According to PBEsol, Hf1 Mg1 O3 in Cmcm has a volume of 11 Å³ per atom.
At the r²SCAN level, Cd2 Mg2 S1 Se3 in P3m1 (-1% biaxial strain in the (11-20) plane) shows a volume of 26 Å³ per atom.
According to PBEsol, C2 Si1 Ti1 in P3m1 (at 12 GPa) has a volume of 11 Å³ per atom.
At the PBEsol level, Au1 Ba1 Pt1 Zn2 in I4mm shows a volume of 21 Å³ per atom.
At the r²SCAN level, La1 O6 Pb2 Ta1 in R-3 shows a volume of 16 Å³ per atom.
At the vdW-DF2 level, Ba2AuBi in Fm-3m shows a volume of 40 Å³ per atom.
At the LDA level, Al1 Cu1 Ru2 in Pmmm shows a volume of 13 Å³ per atom.
At the SevenNet-l3i5 (machine-learned potential) level, As1 Hf4 N2 Sb1 in P-6m2 (remark: doubtful: it relaxed to a cell whose proportions differ from the given one's by over 8%) shows a volume of 16 Å³ per atom.
According to PET-OMat-S (machine-learned potential), Si in Ia-3 has a volume of 18 Å³ per atom. Measurements on it find a volume of 18.26 Å³/atom (diffraction).
According to r²SCAN, As1 Br6 K1 Li2 in R-3 has a volume of 31 Å³ per atom.
According to PET-MAD-S 1.6 (machine-learned potential), ordered Cd0.25Zn0.75O in P3m1 has a volume of 13 Å³ per atom.
According to r²SCAN, Al2 As1 Ga2 Sb3 in R3m has a volume of 28 Å³ per atom.
According to r²SCAN, Ag1 I5 Zn2 in P1 (at 1.5 GPa) has a volume of 34 Å³ per atom.
According to PET-MAD-S 1.6 (machine-learned potential), Na3OI in Pm-3m has a volume of 20 Å³ per atom.
According to r²SCAN, NaLiZnTe2 in P3m1 has a volume of 26 Å³ per atom.
According to PET-OMat-S (machine-learned potential), BaS3 in P-421m has a volume of 26 Å³ per atom. Experimentally, BaS3 (P21212) has a volume of 24.16 Å³/atom (diffraction).
According to HSE06+D3, Cl6 Hf1 Li2 in R-3 (-3% uniaxial strain along [11-20]) has a volume of 23 Å³ per atom.
According to GAM, Mo1 Ta1 V2 W2 in Amm2 has a volume of 15 Å³ per atom.
At the PBEsol level, NiTi in P21/m (-1% uniaxial strain along [100]) shows a volume of 13 Å³ per atom. In the lab, unstrained NiTi (P21/m) shows a volume of 13.70 Å³/atom (diffraction).
According to PBEsol, As2 B3 In1 N2 in P3m1 has a volume of 12 Å³ per atom.
According to r²SCAN+rVV10, In1 S1 in Pnnm has a volume of 24 Å³ per atom. As measured, In1 S1 (Pnnm) has a volume of 23.29 Å³/atom (diffraction).
At the r²SCAN level, Ag1 C2 K1 in P42/mmc shows a volume of 25 Å³ per atom.
According to optB88-vdW, Ag2 Ba1 S4 Si1 in I222 has a volume of 24 Å³ per atom.
According to PBEsol, Br4 In1 K3 in I4/mmm (+3.6% biaxial strain in the (001) plane) has a volume of 37 Å³ per atom.
At the Stillinger-Weber (force field) level, Se2 Te1 Zn3 in Imm2 (+3% biaxial strain in the (001) plane) shows a volume of 25 Å³ per atom.
According to r²SCAN+rVV10, Ag1 N2 P1 in I-42d has a volume of 11 Å³ per atom.
At the PBEsol level, Co1 Fe1 Si2 Sr1 in I-4m2 shows a volume of 16 Å³ per atom.
At the PET-OMAD-S (machine-learned potential) level, Al3 As2 Sb1 in I-4m2 shows a volume of 25 Å³ per atom.
At the LDA level, Bi2 O8 Sb1 V1 in I-4 shows a volume of 13 Å³ per atom.
According to PBEsol, Rh1 V1 in P4/mmm has a volume of 13 Å³ per atom. Measurements on it find a volume of 13.58 Å³/atom (diffraction).
At the LDA level, Al1 Fe2 Zr2 in Immm (+3% uniaxial strain along [100]) shows a volume of 15 Å³ per atom.
At the SOGGA level, Au4 In1 Sn1 in Cmmm shows a volume of 19 Å³ per atom.